r2SCAN predicts that tetragonal SnSe in P42/mmc, tetragonal has an average volume per atom of 30 A^3/atom. As measured, SnSe (Fm-3m) has a volume of 27.27 Å³/atom (diffraction). r2SCAN gives monoclinic TiNb2TaO8 in Pm, monoclinic an average volume per atom of 12 A^3/atom. rVV10 predicts that monoclinic CrBr2 in C2/m, monoclinic (P = 6 GPa) (remark: not the ground state) has an average volume per atom of 23 A^3/atom. rigid-ion Morse (force field) gives monoclinic CaSc2ZrO6 in P21/c, monoclinic an average volume per atom of 13 A^3/atom. PBE gives orthorhombic Ba4MgZnAs4 in I222, orthorhombic ((001) in-plane biaxial strain of -1.5%) an average volume per atom of 31 A^3/atom. rigid-ion Morse (force field) predicts that 2H-CuAlO2 in P63/mmc, hexagonal (P = 15 GPa) has an average volume per atom of 9 A^3/atom. Experimentally, CuAlO2 (P63/mmc) at ambient pressure has a volume of 9.99 Å³/atom (diffraction). SevenNet-l3i5 (machine-learned potential) gives cubic InBSF4 in F-43m, cubic an average volume per atom of 14 A^3/atom. PBEsol gives theta-Ni2Si (P = 6 GPa) an average volume per atom of 10 A^3/atom. Experiment gives Ni2Si (P63/mmc) at ambient pressure a volume of 10.22 Å³/atom (diffraction). MACE-MPA-0 (machine-learned potential) predicts that MnSbSe2I in C2/m has an average volume per atom of 28 A^3/atom. Measurements on MnSbSe2I (C2/m) find a volume of 27.15 Å³/atom (153 K, diffraction). PET-OMat-S (machine-learned potential) predicts that monoclinic Ga3AlPSb3 in Cm, monoclinic has an average volume per atom of 28 A^3/atom. PBE+D3(BJ) gives trigonal Na2Ga2SSe3 in P3m1, trigonal an average volume per atom of 25 A^3/atom. PBEsol predicts that TiNbAlC in P-6m2 (-1% biaxial strain in the (0001) plane) has an average volume per atom of 14 A^3/atom. SevenNet-l3i5 (machine-learned potential) gives triclinic HgV2P4O14 in P-1, triclinic an average volume per atom of 13 A^3/atom. In experiments on it, the volume is 12.29 Å³/atom (diffraction). PBEsol predicts that trigonal Ti3Ta2NbC6 in P3m1, trigonal ((0001) in-plane biaxial strain of +0.8%) has an average volume per atom of 11 A^3/atom. LDA gives hexagonal MoPBr in P-6m2, hexagonal (P = 6 GPa) an average volume per atom of 17 A^3/atom. GFN1-xTB (tight binding) gives rhombohedral SiC4 in R3m, rhombohedral ((0001) in-plane biaxial strain of +2%) an average volume per atom of 8 A^3/atom. PBE gives delta-TiH2 ((110) in-plane biaxial strain of -2.25%) an average volume per atom of 7 A^3/atom. When unstrained TiH2 (Fm-3m) is measured, the volume is 7.42 Å³/atom (diffraction). PBEsol gives tetragonal Sr2CaTi3O9 in P4/mmm, tetragonal (P = 4.5 GPa) an average volume per atom of 11 A^3/atom. PBEsol predicts that double perovskite Sr2MgMoO6 in I4/m, tetragonal (under uniaxial strain of +2.4% in the [100] direction) has an average volume per atom of 12 A^3/atom. In the lab, unstrained Sr2MgMoO6 (P-1) shows a volume of 12.27 Å³/atom (diffraction). LDA predicts that orthorhombic Ga2AsSb in Pmn21, orthorhombic has an average volume per atom of 25 A^3/atom. PBE gives rhombohedral BiFeO3 in R3c, rhombohedral ((0001) in-plane biaxial strain of -0.75%) an average volume per atom of 13 A^3/atom. When unstrained BiFeO3 (R3c) is measured, the volume is 12.48 Å³/atom (diffraction). PET-OMAD-S (machine-learned potential) predicts that tetragonal Nb4CN2 in I4/mmm, tetragonal has an average volume per atom of 12 A^3/atom. PET-OMat-S (machine-learned potential) gives OsSb2 in Pnnm an average volume per atom of 22 A^3/atom. As measured, OsSb2 (Pnnm) has a volume of 21.26 Å³/atom (diffraction). PET-OMat-S (machine-learned potential) predicts that rhombohedral Cd3ZnS2Se2 in R3m, rhombohedral ((11-20) in-plane biaxial strain of -1.5%) has an average volume per atom of 26 A^3/atom.